AgLi2Y (F-43m) / MS2 / volume 20.8 Å³ per atom
BCRu2 (P-6m2), (1,1) superlattice / GGA-PBEsol / volume 9.8 Å³ per atom
MgPb2S2Se2Sn (P21/m), (2,2) superlattice / HSE / volume 25.3 Å³ per atom
AgAuIn4 (P-3m1), (4,4) superlattice / PET-OMAD-S (machine-learned potential) / volume 22.2 Å³ per atom
LaO8Ta2Y (Cm), (1,1) superlattice / SevenNet-l3i5 (machine-learned potential) / volume 13.8 Å³ per atom
Au2CoNi2 (I4mm) / r²SCAN / volume 13.4 Å³ per atom
Ge8HfTi2Zr (Pmm2), (2,2) superlattice / PET-MAD-S 1.6 (machine-learned potential) / volume 17.0 Å³ per atom
Cu6Ir2NiPt (Pm) / GGA-PBEsol / volume 12.4 Å³ per atom
Hg2MgSe4Te2Zn3 (Cm) / r²SCAN / volume 27.5 Å³ per atom
AsIn3Sb2 (F222) / GGA-PBEsol / volume 25.2 Å³ per atom
BiSbTe2U2 (P-4m2), (1,1) superlattice / GGA-PBEsol / volume 27.4 Å³ per atom
AlPSi (P3m1) / HSE / volume 20.4 Å³ per atom
NbS4W (R-3m), (2,2) superlattice / rev-vdW-DF2 / volume 18.7 Å³ per atom
NiPtZn6 (P4/mmm), (1,1) superlattice / vdW-DF3-opt2 / volume 13.3 Å³ per atom
A15 Mo3Si (Pm-3n) / PET-OMat-S (machine-learned potential) / volume 14.7 Å³ per atom [measured: volume 14.58 Å³/atom (diffraction)]
A15 Ta3Au (Pm-3n) / r²SCAN / volume 17.7 Å³ per atom [measured: volume 17.78 Å³/atom (diffraction)]
NiPt2Zr3 (P21/m) / HSE / volume 18.2 Å³ per atom
NiPdB (P4/mbm), 1 + 1 superlattice / MACE-MPA-0 (machine-learned potential) / volume 10.5 Å³ per atom
BeCu2S2Se2Si (Amm2), (1,1) superlattice / GGA-PBEsol / volume 17.9 Å³ per atom
S2Se6SnTiZr2 (Cm), (2,2) superlattice / r2SCAN+D3(BJ) / volume 24.4 Å³ per atom
FePdNi4 (P-3m1), 2 + 2 superlattice / EAM (force field) / volume 11.8 Å³ per atom
Ag3In (I4/mmm) / PET-OMat-S (machine-learned potential) / volume 19.0 Å³ per atom [measured: Ag3In (Pm-3m): volume 17.79 Å³/atom (diffraction)]
Co2Fe4GeSi (Pmn21), (2,2) superlattice / r²SCAN / volume 11.2 Å³ per atom
TaSi2 (I4/mmm) / MACE-MPA-0 (machine-learned potential) / volume 14.6 Å³ per atom [measured: TaSi2 (P6422): volume 14.47 Å³/atom (diffraction)]
Ir2Pb3 (P-3m1) / GGA-PBEsol / volume 21.9 Å³ per atom
Al2Cu2HfNi2Zr (P-3m1), (2,2) superlattice / r2SCAN+rVV10 / volume 14.6 Å³ per atom
CuAgO3 (C2), 1 + 1 superlattice / GGA-PBEsol / volume 11.1 Å³ per atom
SnGeSe4 (I-4), 3 + 3 superlattice / MACE-MPA-0+D3(BJ) (machine-learned potential) / volume 27.9 Å³ per atom
In4Sb (P-3m1) / r²SCAN (remark: doubtful: differences from other cells or methods may come from unequal k-meshes, smearings or other settings) / volume 26.9 Å³ per atom
CdP2Pb (I-42d) / GGA-PBEsol / volume 26.5 Å³ per atom
MoNbSe4 (P3m1), (3,3) superlattice / r2SCAN+D3(BJ) / volume 21.1 Å³ per atom
YAuCd (P4/mmm) / OFR2 / volume 21.6 Å³ per atom